In the lab, SrTa2O6 (Pnma) shows a = 11.013, b = 7.632, c = 5.621 Å (diffraction, on the paper's own axes). optB86b-vdW predicts that SrTa2O6 (space group Pnma) has a unit-cell edge length a of 11.061 Å, a unit-cell parameter b of 7.651 Å and a length of lattice vector c of 5.620 Å.
Measurements on RhGa (Pm-3m) find a = 3.01 Å (CsCl type). OFR2 predicts that B2 RhGa (space group Pm-3m) has a unit-cell edge length a of 2.996 Å.
Experimentally, GaBO3 (R-3c) has a = 4.566, c = 14.176 Å (100 K, diffraction). HSEsol predicts that calcite-type GaBO3 (space group R-3c) has a unit-cell edge length a of 4.541 Å and a length of lattice vector c of 14.065 Å.
In experiments on KN3 (I4/mcm), a = 6.113 Å (diffraction). LDA gives tetragonal potassium azide a unit-cell edge length a of 5.910 Å and a length of lattice vector c of 6.741 Å.